DFT results

We ran r²SCAN+rVV10 on substitutional Ge on the Ga site (Ge_Ga) (site 2 of 2) in orthorhombic Ga4BaO7 (Pmn21) (1 in 16) (remark: doubtful: it includes the strain energy of another functional's geometry) and found that its substitutional energy is 2.47 eV.
When the neutral Nb vacancy (V_Nb) in tetragonal NbTa2 (I4/mmm) (27-atom cell) is calculated with HSE06, the near-Fermi-level density of states (DOS, window half-width ≈ 0.4 eV) is 1.082 states/eV per atom.
When a neutral P vacancy (site 1 of 2) in Ga5AlP2As4 (P3m1) (36-atom cell, from the pure elements) is calculated with r2SCAN, the formation enthalpy is 3.87 eV.
We ran HSEsol on a monoclinic Cu2ThBa2Se5(0 1 0) slab (C2/m) (4.2 Å film) and found that its theoretical E_g^dir is 2.715 eV.
When a trigonal NbHg2F6(10-10) slab (P-31m) (13.0 Å film) is calculated with PBEsol, the near-Fermi-level density of states (DOS, window half-width ≈ 0.2 eV) is 0.104 states/eV per atom.
We ran PBEsol on a neutral Sn-on-Cu antisite (Sn_Cu) (site 1 of 6) in orthorhombic Sn4Cu11Ni (Pmm2) (32-atom cell) and found that its near-Fermi-level density of states (DOS, window half-width ≈ 0.4 eV) is 0.282 states/eV per atom.
When a slab model of the (11-20) surface of AlInSc (about 14 Å thick, with Cd for the outermost Al) is calculated with r2SCAN, the near-Fermi-level density of states (DOS, window half-width ≈ 0.2 eV) is 0.533 states/eV per atom.
When CoPdZn6 (P4/mmm) is calculated with PBEsol, the near-Fermi-level density of states (DOS, window half-width ≈ 0.4 eV) is 0.512 states/eV per atom.
When SrPdAg (Imma) is calculated with HSE12, the theoretical bandgap is 0.00 eV.
We ran PBEsol on monoclinic CaSr4B3PN5 (Pm) (far pair) and found that its near-Fermi-level density of states (DOS, window half-width ≈ 0.4 eV) is 0.095 states/eV per atom.
When monoclinic TaInO4 (C2/m) is calculated with OFR2 (remark: doubtful: it includes the strain energy of another functional's geometry), the formation energy from the elements is -2.41 eV atom⁻¹.
We ran r2SCAN on ZrTa6W (Pm-3) and found that its theoretical bandgap is 0.00 eV.
We ran TPSS on substitutional Pb on the Si site (Pb_Si) in orthorhombic PdRuGeSi (Pmn21) (1 in 8) (remark: doubtful: it includes the strain energy of another functional's geometry) and found that its substitutional energy is 2.31 eV.
We ran MS0 on a freestanding sheet of tetragonal Hf3Se2 (I4/mmm) (2 layers) and found that its theoretical bandgap is 0.00 eV.
We ran HSE06 on a wolframite-type MoNiO4(0 0 1) slab (4.9 Å film) (remark: not the ground state) and found that its theoretical bandgap is 3.71 eV. As measured, bulk MoNiO4 (P2/c) has a band gap of 1.7 eV (polycrystal, 295 K, optical reflectance edge).
We ran HSE06 on substitutional Mn on the Mo site (Mn_Mo) in orthorhombic MoZr3Si2 (Pmc21) (1 in 4) and found that its near-Fermi-level density of states (DOS, window half-width ≈ 0.4 eV) is 0.502 states/eV per atom, its spin polarisation in the vicinity of the Fermi level is 1.34 %, its total magnetic moment per cell is 3.485 μB and its largest single-site spin moment (m_max) is 4.023 μB.
We ran r2SCAN on tetragonal Ir4MnLa2As3 (P-4m2) (remark: not the ground state) and found that its lattice parameter a is 4.203 Å and its c-axis length is 10.49 Å.
We ran HSE12s on a cubic Na2KP(1 1 0) slab (Fm-3m) (12.7 Å film) (remark: doubtful: it includes the strain energy of another functional's geometry) and found that its surface energy σ is 0.43 J m⁻².
When a neutral As vacancy (4-fold site) in Al3B3P4As2 (P3m1) (48-atom cell, from the pure elements) is calculated with r2SCAN, the formation enthalpy is 1.83 eV.
We ran MACE-MPA-0 (machine-learned potential) on Ti5MnIr6 (P2/m) (remark: not the ground state) and found that its softest optical mode frequency at q = 0 (negative if unstable) is 59.52 cm⁻¹.
When Ba2ZrMnO6 (Fm-3m) is calculated with r2SCAN (remark: not the ground state), the magnetic moment per atom is 0.30 Bohr magnetons per atom.
When substitutional Sb on the P site (Sb_P) in monoclinic CrPS4 (C2/m) (1 in 6) is calculated with vdW-DF-C09, the total magnetic moment per cell is 18 μB and the largest single-site spin moment (m_max) is 2.950 μB.
When a tetragonal GaPtMg2Sr(1 0 0) slab (I4mm) (6.6 Å film) is calculated with r2SCAN, the avg. NN distance r_NN is 2.703 Å, the distance between the top and bottom atomic planes of the slab is 4.657 Å and the smallest interatomic separation is 2.443 Å.
We ran r2SCAN on a neutral Co-on-Fe antisite (Co_Fe) (site 3 of 3) in tetragonal CoFe3 (I4/mmm) (32-atom cell, Fe-rich) (remark: doubtful: it includes the strain energy of another functional's geometry) and found that its formation enthalpy is -0.08 eV.